Computed values

crystal & symmetry & case & theory & result & measured \\
\hline
trigonal selenium & P3121 & ε_biax = -1% in the (10-10) plane & PBEsol+D3(BJ) & energy difference ΔE with respect to the unstrained lattice 1.551 meV per atom; average in-plane normal stress (+ tensile, − compressive) -0.951 GPa & - \\
CV2 & P-3m1 & - & GFN1-xTB (tight binding) & cell volume per atom 11 Å³ per atom & CV2 (Pbcn): volume = 10.99 Å³/atom (diffraction) \\